Simulation summary

K2CaBr4 (I4/mmm), on the lattice of Rb2CaBr4 by DD-PBE0 -> calculated direct gap Eg,dir 6.867 eV
HRhS2 (#31) by HLE16 -> effective mass of electrons 0.30 m0
CuRh (#221) by PET-OMat-S (machine-learned potential) -> formation energy per atom 0.16 eV per atom
CoCu4Ni3 (#35) by MACE-MPA-0 (machine-learned potential) -> bulk modulus 163 GPa
Pt3Ru (#129), at 2.5 GPa by r2SCAN -> V/N 14.8 Å3/atom
LaO7Si2Y (#12), C2 order with 67% unlike pairs by HSE06 -> calculated bandgap 6.43 eV
CS2 (#136), at 1 GPa by r2SCAN+D3(BJ) (remark: without LO-TO splitting) -> highest optical phonon frequency at Γ 1542 1/cm [experiment: CS2 (Cmce) at ambient pressure: highest zone-centre phonon = 1530 cm⁻¹ (ATR infrared)]
Au5Mo (#10) by HSE06 -> density of states N(E) averaged over approximately EF ± 0.4 eV 0.323 states/eV per atom, maximum local spin moment 2.732 μ_B